Simulation summary

* Mg3RhCu2 (P-3m1), (10-10) surface, 11.4 Å film: hybrid DFT (HSE06) calculated band gap 0.00 eV
* LaYCu2Si2 (P-3m1), (11-20)-oriented surface, 8.3 Å film: PET-OMat-S (machine-learned potential) (remark: doubtful: the cells may differ in a second way, such as a distortion that only some of them made, so their differences needn't come from the stated change) surface energy γ 1.31 J/m²
* Sr3In3SnGe2H3 (R3): DFT (r2SCAN) B_0 44 GPa
* ScFe4Ga4Al4 (I4/mmm), neutral Fe-on-Al antisite, 26-atom cell: DFT (r2SCAN) D(E) averaged from about 0.4 eV below to about 0.4 eV above E_F 0.453 states/eV per atom, spin polarization around the Fermi energy -24.15 %, total spin moment per cell 18.38 μB, maximum spin magnetic moment on a single atom 2.741 μB
* NiAs-type scandium monotelluride, Mo at the Sc position (Mo_Sc), 1 in 24: DFT (r2SCAN) D(E) averaged from about 0.4 eV below to about 0.4 eV above E_F 0.751 states/eV per atom
* BaZn3Al4 (P4/mmm), Sn at the Al position (Sn_Al), 1 in 16: hybrid DFT (HSE06) (remark: doubtful) ΔE_sub -0.11 eV
* Li3CeBi2 (P-3m1): DFT-PBEsol average volume per atom 23.0 Å³ per atom; vs experimental value: volume = 23.63 Å³/atom (200 K, diffraction)
* VW4CrN6 (P3m1), In substituting for Cr, 1 in 4: SOGGA11 D(E) averaged from about 0.4 eV below to about 0.4 eV above E_F 0.452 states/eV per atom, spin polarization around the Fermi energy 8.53 %, total spin moment per cell 4.289 μB, maximum spin magnetic moment on a single atom 1.305 μB
* ordered Cd0.8Hg0.2S0.4Te0.6 (Cm): hybrid DFT (HSE06) calculated band gap 1.03 eV
* Y3PtGa3Sn2 (P31m), neutral interstitial C (C_i), 27-atom cell: r2SCAN+SOC D(E) averaged from about 0.4 eV below to about 0.4 eV above E_F 0.386 states/eV per atom
* Cu3Sn, (0001) film, about 8 Å thick, with Sb for the outermost Sn: DFT (r2SCAN) workfunction 4.42 eV
* Zr3TaS8 (R-3m), neutral S vacancy (V_S) (next to 1 Ta and 2 Zr), 24-atom cell: optB88-vdW D(E) averaged from about 0.4 eV below to about 0.4 eV above E_F 0.410 states/eV per atom